DFT results

Calculations on Ca2MgRhO6 (R-3) (-1.2% biaxial strain in the (0001) plane) with DFT-r2SCAN (remark: not the ground state) yield a net magnetic moment μ of 0.30 μ_B/atom.
Calculations on Ti3Fe2Pd (P4/mmm) (+2% biaxial strain in the (001) plane) with DFT-r2SCAN yield an εzz (z normal to the (001) plane) of -2.146 %.
With mTASK, we obtain for AgGaSe2 (Ibam, no. 72) an electron effective mass m* of 0.37 m_0.
Calculations on SSc6Sn2 (P-3m1, no. 164) with SevenNet-0 (machine-learned potential) yield a lowest q = 0 optical phonon frequency ν_opt (minus sign if imaginary) of -46.62 1/cm.
Calculations on IrNb (P4/mmm, no. 123) (-1.6% equibiaxial strain in (100)) with vdW-DF3-opt2 yield an electronic density of states near the Fermi level (within about 0.2 eV) of 0.786 states/eV per atom, an average Fermi velocity of 6.355 10⁵ m/s and a ⟨σ∥⟩ (tension positive) of -8.755 GPa.
With DFT (LDA), we obtain for Pd3Sn (Fm-3m, no. 225) an electronic density of states near the Fermi level (within about 0.2 eV) of 0.422 states/eV per atom and an average Fermi velocity of 8.265 10⁵ m/s.
With DFT-PBEsol, we obtain for Co2Ga3Mg2 (C2/m, no. 12) a mean atomic volume of 15.1 Å³/atom.
With evGW0@PBEsol, we obtain for CaCd2Cs2S4 (C2/m, no. 12) a theoretical lowest direct band-gap energy E_dir of 3.300 eV.
With r2SCAN+rVV10, we obtain for CrSe8Ti3 (P-3m1, no. 164) a formation energy from the elements of -1.15 eV atom⁻¹.
With DFT-r2SCAN, we obtain for Ge3O8Sn (C2/m, no. 12) (uniaxial [100] strain of -1%) a mean atomic volume of 10.0 Å³/atom.
With LAK, we obtain for InOSc3 (Pm-3m, no. 221) (uniaxial [111] strain of +0.5%) a mean atomic volume of 18.3 Å³/atom.
With DFT-r2SCAN, we obtain for AlCoLiNb (F-43m, no. 216) (uniaxial [110] strain of -0.8%) a mean atomic volume of 12.9 Å³/atom.
When unstrained AlCuSe2 (I-42d) is measured, the band gap is 2.65 eV. Calculations on chalcopyrite AlCuSe2 (I-42d, no. 122) (uniaxial [001] strain of +1%) with DFT-HSE06 yield a theoretical lowest direct band-gap energy E_dir of 2.297 eV, a hole effective mass (harmonic mean over directions) of 0.483 m_0, an elastic strain energy of 0.318 meV per atom and a stress along the uniaxial loading direction (positive for tension) of 0.529 GPa.
Calculations on AsBa2BiLi2 (P-6m2, no. 187) with DFT (LDA) yield a hole effective mass (harmonic mean over directions) of 0.218 m_0.
With DFT-PBEsol, we obtain for Ni2PdPtSi4Zr4 (Pm, no. 6) a hole effective mass (harmonic mean over directions) of 0.878 m_0.
With MACE-MPA-0 (machine-learned potential), we obtain for CuOScTe (P4/nmm, no. 129) (remark: without LO-TO splitting) a maximum zone-center phonon frequency (no LO-TO splitting) of 489 1/cm.